Simulation summary

Crystal & Space group & System & Theory & Remark & Result & measured \\
\hline
orthorhombic CoMn$_{3}$MoN$_{5}$ & Cmc2$_{1}$ & - & DFT-r2SCAN & - & bulk modulus B$_{0}$ 214 GPa & - \\
orthorhombic CdAlAsS & Pmn2$_{1}$ & - & DFT-r2SCAN & - & mean atomic volume 24 Å3/atom & - \\
orthorhombic CeAl$_{2}$N$_{3}$ & Cmc2$_{1}$ & - & r²SCANh & the magnetic order is undecided & net spin moment 0.0 μB/atom & - \\
(21-31)-oriented rhombohedral Ni$_{4}$Al$_{3}$Si surface & R3 & slab: large & the study of adsorption in BEEF-vdW (on RPBE's structures) & - & standard deviation of the chlorine adsorption energy over the BEEF-vdW ensemble 0.13 eV; Bayesian error estimate for the OH adsorption energy (BEEF-vdW) 0.26 eV; σ$_{BEEF}$-vdW(ΔE$_{ads}$(Cl) − ΔE$_{ads}$(OH)) 0.17 eV & - \\
CsTi4O8 & C2/m & - & DFT-r2SCAN & - & bulk modulus B$_{0}$ 66 GPa & - \\
MgWN2 & R3m & interstitial H & the study of a defect (r²SCAN, against HSE06's band edges) & - & E$_{form}$ (mid-gap Fermi level, growth conditions favoring the defect) 3.51 eV & - \\
monoclinic Na$_{2}$TeO$_{3}$ & P2$_{1}$/c & - & r²SCAN+rVV10 & - & mean atomic volume 14 Å3/atom & volume = 14.67 Å³/atom (diffraction) \\
(0001)-oriented rhombohedral Cs$_{3}$B$_{2}$C$_{6}$ surface & R-3m & - & r²SCAN+rVV10 & - & work function Φ 1.9 eV & - \\